Calculated properties

GFN1-xTB (tight binding) predicts that Ti5C2N3 [I4/mmm] (+1% biaxial strain in the (110) plane) has a volume per atom of 10 Å³/atom.
PW91 predicts that Zn3S2Se [P3m1] has a volume per atom of 22 Å³/atom.
GGA-PBE predicts that B1 LaS has a volume per atom of 25 Å³/atom. In the lab, it shows a volume of 25.08 Å³/atom (diffraction).
PET-OMat-S (machine-learned potential) gives MoLaN3 [P4mm] a volume per atom of 14 Å³/atom.
GGA-PBEsol predicts that Zn2CdMgO4 [P3m1] has a volume per atom of 13 Å³/atom.
SevenNet-0 (machine-learned potential) gives RuNi3Ge4 [Pm] (remark: doubtful: it relaxed to a cell whose proportions differ from the given one's by over 8%) a volume per atom of 14 Å³/atom.
revTPSS predicts that PtPb4 [Ccce] has a volume per atom of 27 Å³/atom. As measured, PtPb4 (P4/nbm) has a volume of 26.55 Å³/atom (diffraction).
GGA-PBEsol gives FeMgTe2 [P3m1] a volume per atom of 30 Å³/atom.